Calculated properties

compound  symmetry  system  functional  remark  result  lab value
Cd3ZnSTe3  R3m  -  r2SCAN+D3(BJ)  -  average volume per atom 30 A^3/atom  -
chalcopyrite InGaP2  -  -  PBEsol  -  wavenumber of the lowest-lying optical phonon at the Brillouin zone centre (negative if imaginary) 75.99 cm-1; lattice thermal conductivity (κ_xx + κ_yy + κ_zz)/3 at 300 K 37.79 W m⁻¹ K⁻¹; lattice thermal conductivity perpendicular to the c axis at 300 K 39.16 W m⁻¹ K⁻¹; Tr(κ_L)/3 at 300 K with zero isotopic mass variance 38.67 W m⁻¹ K⁻¹  -
hexagonal CaAlSbO  No. 186  -  r2SCAN  -  density ρ 3.921 g/cc; average nearest-neighbor distance 2.147 Å; lattice parameter a 4.126 Å; c-axis lattice parameter 11.77 Å; average distance from the Sb site to its 3 nearest neighbors 2.626 Å  -
SrMg2SbBi  P3m1  -  LDA  without LO-TO splitting  highest phonon wavenumber at q = 0 (without LO–TO splitting) 238 cm-1  -
tetragonal YHfRuAg  No. 99  -  PET-MAD-S 1.6 (machine-learned potential)  -  wavenumber of the lowest-lying optical phonon at the Brillouin zone centre (negative if imaginary) 84.41 cm-1  -
tetragonal In2Ga2BN5  No. 119  -  HSE06  -  computed E_g 1.9 eV  -
monoclinic Be2Si2Bi3Sb  No. 5  -  r2SCAN  -  average volume per atom 27 A^3/atom  -
CoAl2Cu  P4/mmm  -  PET-OMat-S (machine-learned potential)  -  average volume per atom 12 A^3/atom  -
C15 YbCo2  -  biaxial ε_∥ = +1%, (001) plane  PBEsol  -  average volume per atom 14 A^3/atom  unstrained YbCo2 (Fd-3m): volume 15.04 Å³/atom (diffraction)
trigonal FeTaCSe2  No. 156  -  r2SCAN+rVV10  -  density of states N(E) averaged over approximately E_F ± 0.2 eV 0.377 states/eV per atom  -
MgTaSb  P4/nmm  -  PBEsol  -  average volume per atom 21 A^3/atom  -
tetragonal MgZn3S4  No. 115  cell parameters taken from CdZn3S4  HSE06  -  computed E_g^dir 3.445 eV  Zn0.75Mg0.25S (alloy, P63mc): band gap 3.95 eV (film, 300 K, optical transmission)
monoclinic Li2AlIrO4  No. 10  biaxial ε_∥ = +1%, (100) plane  DSH  -  computed E_g^dir 5.179 eV  -
tetragonal Y3Ru2Au  No. 123  -  r2SCAN+rVV10  -  average volume per atom 20 A^3/atom  -
monoclinic NaLiCdO2  No. 12  -  r2SCAN+D4  doubtful: it includes the strain energy of another functional's geometry  E_form -1.5 eV/atom  -
monoclinic Ba4SbICl4  No. 8  under uniaxial strain of +0.5% in the [010] direction  r2SCAN  -  lattice parameter a 19.12 Å; b lattice parameter 4.956 Å; c-axis lattice parameter 8.246 Å; density ρ 3.995 g/cc; average nearest-neighbor distance 3.203 Å; shortest Ba–neighbor distance in the first coordination shell 3.055 Å  -
BaRuF6  R-3m  -  SevenNet-l3i5 (machine-learned potential)  -  wavenumber of the lowest-lying optical phonon at the Brillouin zone centre (negative if imaginary) 14.94 cm-1  -
trigonal CaNi2AgZn2  No. 164  -  WC  -  density of states N(E) averaged over approximately E_F ± 0.2 eV 0.506 states/eV per atom  -
rhombohedral La2Rh  No. 166  (0001)-plane biaxial strain: -2.4%, cell clamped out of plane  HSE06  -  computed E_g 0.0 eV  -
monoclinic In2TaNbO8  No. 3  biaxial ε_∥ = +0.75%, (010) plane  PBEsol  -  computed E_g^dir 3.506 eV  -
cubic MnPd2Ga  No. 225  -  r2SCAN  -  density ρ 9.589 g/cc; average nearest-neighbor distance 2.668 Å; lattice parameter a 6.160 Å; average distance from the Pd site to its 8 nearest neighbors 2.668 Å  a = 6.18 Å (L2_1)
Hg4SSe3  P-43m  -  r2SCAN  without LO-TO splitting  highest phonon wavenumber at q = 0 (without LO–TO splitting) 231 cm-1  -
monoclinic Lu4Se5S  No. 6  -  HSE06  -  E_form -2.1 eV/atom  -
trigonal Pd3AgCu2  No. 164  -  r2SCAN  -  average volume per atom 14 A^3/atom  -